AgScSb2O7 (space group I-4m2, #119), 2.5 GPa | DFT-PBEsol | unit cell dimension a: 3.850 Å | unit-cell parameter c: 20.19 Å | mass density: 5.639 g/cm^3 | average nearest-neighbor distance: 2.017 Å | average nearest-neighbor distance at the 6-coordinate Sb site: 1.990 Å
MoWSb2 (space group P-3m1) | MACE-MPA-0 (machine-learned potential) (remark: without LO-TO splitting) | maximum zone-center phonon frequency (no LO-TO splitting): 99 1/cm
cubic lanthanum(III) hydride, uniaxial strain ε = +1% along [110] | MACE-MPA-0 (machine-learned potential) (remark: without LO-TO splitting) | maximum zone-center phonon frequency (no LO-TO splitting): 961 1/cm
LaScAl2O6 (space group R32, #155) | DFT-PBE | conduction-band effective mass: 2.13 m_e
ZrTi2NbN4 (space group P2/m, #10) | DFT (LDA) | average DOS within approximately ±0.2 eV of the Fermi level: 0.414 states/eV per atom
BC2N (space group P222_1, #17), under biaxial strain of -1.6% in the (010) plane | DFT-PBEsol (remark: without LO-TO splitting) | maximum zone-center phonon frequency (no LO-TO splitting): 1273 1/cm
elemental silicon (space group C2/m, #12), under biaxial strain of +1.6% in the (001) plane | modified Tersoff (force field) | volume: 21.4 Å³/atom [observed: unstrained Si (Fd-3m): volume = 20.02 Å³/atom (diffraction)]
calcium difluoride (space group Fm-3m, #225), under biaxial strain of -1% in the (001) plane | DFT-PBE | strain energy: 1.598 meV atom⁻¹ | mean in-plane stress σ_∥ (positive = tensile): -1.794 GPa
Cu3TeS3Cl (space group R3m, #160) | DFT-PBE | lowest Γ-point phonon frequency excluding acoustic modes (imaginary reported as negative): 54.13 1/cm
SnSSe, sheet | HSE03 | calculated band-gap energy: 1.52 eV
fcc Fe (space group Fm-3m) | DFT-PBE (remark: not the ground state) | average nearest-neighbor distance: 2.462 Å | unit cell dimension a: 3.482 Å | average nearest-neighbor distance at the 12-coordinate Fe site: 2.462 Å [observed: a = 3.6 Å (γ (fcc), high-temperature phase)]
ordered In0.5Ga0.5Se (space group P3m1, #156) | PBE+D3(BJ) | calculated band-gap energy: 0.46 eV
scandium orthotantalate (space group Cmmm, #65) | WC | calculated direct gap E_g,dir: 2.541 eV
CdMgSSe (space group P3m1, #156) | PBE+D3(BJ) | volume: 25.3 Å³/atom
niobium monoarsenide (space group I4_1md, #109) | DFT (LDA) | volume: 16.9 Å³/atom [observed: volume = 17.39 Å³/atom (diffraction)]
In2SbAs (space group P-4m2) | DFT-PBE | G_Hill: 21.62 GPa | E_VRH: 55.35 GPa | single-crystal elastic constant C11: 75.09 GPa | single-crystal elastic constant C12: 18.83 GPa | single-crystal elastic constant C13: 32.02 GPa | single-crystal elastic constant C33: 61.32 GPa